compound & symmetry & system & expt. & functional & remark & volume [Å³/atom] \\
\hline
Zr3O & P6322 & at 15 GPa & Zr3O (R-3c) at ambient pressure: volume 17.83 Å³/atom (diffraction) & r2SCAN meta-GGA & - & 16.4 \\
MnCo2Mg3 & P4/mmm & - & - & HISS & doubtful: it relaxed to a cell whose proportions differ from the given one's by over 8% & 17.7 \\
NaAlSe2 & I4/mcm & - & NaAlSe2 (C2/c): volume 24.88 Å³/atom (diffraction) & r2SCAN meta-GGA & - & 23.1 \\
Cu$_{2}$CrGeSe$_{4}$ & I-42m & -3% biaxial strain in the (001) plane & - & DFT (PBEsol) & - & 21.4 \\
1T-NbS$_{2}$ & - & at 0.5 GPa & - & DFT-LDA & - & 17.7 \\
Pt5Ga3 & Pbam & - & Pt5Ga3 (Cmmm): volume 14.74 Å³/atom (diffraction) & PET-OMAD-S (machine-learned potential) & - & 14.7 \\
Mg2SiS4 & P-3m1 & - & - & HSE06 hybrid DFT & - & 19.9 \\
Ge4Sn4S2Te5Se & P2/m & - & - & PET-OMat-S (machine-learned potential) & - & 27.3 \\